Within r2SCAN, ZnBe₄S₅ (P2₁) (remark: no self-trapped carrier was found) is found to have a self-trapped hole (STH) binding energy of 0.00 eV.

Within r2SCAN+rVV10, TeO₂ (tellurium dioxide) (P2₁2₁2₁) is found to have a mean atomic volume of 15.6 A^3/atom. Experimentally, TeO2 (P41212) has a volume of 14.70 Å³/atom (diffraction).

Ni₂ZnGe (Fm3̄m) was studied in OFR2, where its net magnetic moment μ equals 0.00 μB/atom.

Ba2BiInS5 (Pnma) was studied in r2SCAN+rVV10, where its K_0 equals 36 GPa.

SrGeN2 (Pbca) (no spin) was studied in r2SCAN, where its mean atomic volume equals 14.6 A^3/atom.

Ti31S32 (Cm) was studied in r2SCAN, with faces that a learned potential relaxed and DFT didn't, where its formation energy of a 5 nm nanoparticle from MLIP-relaxed slabs (no DFT relaxation) equals -1.452 eV/atom.

Hf3Ge7TcSiF32 (Pm) was studied in r2SCAN+rVV10, where its calculated density equals 4.59 g/cm^3, its E_compound − E_competing phases equals 118 meV/atom and its atomization energy per atom equals 4.90 eV/atom.

Within r2SCAN, LiPa3O8 (P-6) is found to have a formation energy from the elements of -3.65 eV/atom.

RbErS₂ (R3̄m) was studied in HSE06 (remark: 4f levels left out), where its computed energy band gap equals 3.26 eV.

The (111) facet of LiCa₂Si₃ (Fmmm) was studied in r2SCAN (remark: on (111), N next to Ca and Li, H to Ca, Li and Si), where its r2SCAN dissociative adsorption energy of NH₃ (adjacent fragments) equals -1.42 eV.

Lu₂O₂(CO₃) (lutetium oxycarbonate) (Cmcm) was studied in DD-RSH-CAM with spin-orbit coupling, where its offset of the lowest direct gap above the band gap calculated with DD-RSH-CAM equals 0.00 eV.

Sn3Sb2Te3 (R3m) was studied in r2SCAN+rVV10, where its mean atomic volume equals 32.1 A^3/atom.

TiCu2Al2Si3P8 (P-4) was studied in r2SCAN, where its mean atomic volume equals 18.9 A^3/atom.

GaAl5Sb6 (P31m) was studied in HSE06, where its computed direct gap E_g^dir equals 1.44 eV and its computed E_g (with SOC) equals 1.08 eV.

Within r2SCAN+U, MgFeO₂ (Pmma) is found to have a maximum local magnetic moment of 3.37 μ_B, a magnetization of 0.00 T and an E(lowest non-FM order) − E(FM) of -80 meV per magnetic atom.

V₂Al₅Ge (P4/mmm) was studied in r2SCAN, where its E_compound − E_competing phases equals 49 meV/atom and its DOS at E_F equals 0.07 per eV per atom.

Within r2SCAN+U+rVV10, the (011̄) facet of CuVMoO₆ (P1̄) is found to have a surface energy of 0.51 J/m².

Within r2SCAN, BaPbAl₄O₂(BO₃)₄ (P1̄) is found to have a calculated density of 3.86 g/cm^3 and an atomization energy per atom of 6.33 eV/atom.

KBiO₃ (potassium bismuthate) (P3̄c1) was studied in HSE06, where its computed direct gap E_g^dir equals 2.82 eV and its calculated density equals 5.73 g/cm^3.

Within r2SCAN, against HSE06's band edges, a sodium dopant on a calcium site in Ba₄Sr₄Ca₄H₅F₁₉ (P4̄2m) is found to have a position of the defect's donor level below E_CBM of 1.95 eV, an acceptor ionization energy ΔE_A from the valence band edge of 2.02 eV and a deepest defect energy level (above the VBM or below the CBM, whichever is closer) of 1.95 eV.

A lithium dopant on a beryllium site in Be₃TeSe₂ (I4̄m2) was studied in r2SCAN+rVV10, against HSE06's band edges, where its dopant acceptor level above the VBM equals 0.79 eV and its deepest defect energy level (above the VBM or below the CBM, whichever is closer) equals 0.79 eV.

WCS (P6₃mc) was studied in HSE06, where its formation energy from the elements equals 0.11 eV/atom.

Within r2SCAN, Co₂NbAl (Cmcm) is found to have a K_0 of 192 GPa.

Within r2SCAN, Nb4O9(O2) (P1) is found to have a computed energy band gap of 2.22 eV.

The (010) facet of Sc₅Se₅S₃ (P2₁) was studied in r2SCAN+rVV10, where its surface energy equals 0.51 J/m².

Within HSE06, BiMgSbO₆ (P4₂nm) is found to have a computed energy band gap of 1.79 eV.

Within r2SCAN, NiPSe (P213) is found to have a net magnetic moment μ of 0.00 μB/atom.

Ru₃IrGa₃Si₂ (I4mm) was studied in r2SCAN, where its calculated density equals 10.48 g/cm^3, its E_compound − E_competing phases equals 83 meV/atom, its atomization energy per atom equals 5.36 eV/atom and its DOS at E_F equals 0.25 per eV per atom.

Within r2SCAN, Ba₂Ca₂Cu₃O₈ (I4/mmm) is found to have a computed energy band gap of 0.00 eV.

Within r2SCAN+rVV10, BaMg₃GeBiF (P3̄m1) is found to have a formation energy from the elements of -1.29 eV/atom.

Within r2SCAN, Sr₃Ir₂O₇ (C2/c) is found to have a K_0 of 154 GPa. Experiment gives Sr3Ir2O7 (I4/mmm) a bulk modulus of 157 GPa (298 K, synchrotron powder XRD in diamond anvil cell).

Nb₉O (P3̄m1) was studied in r2SCAN, where its calculated density equals 8.35 g/cm^3, its E_compound − E_competing phases equals 43 meV/atom, its atomization energy per atom equals 6.47 eV/atom and its DOS at E_F equals 0.91 per eV per atom.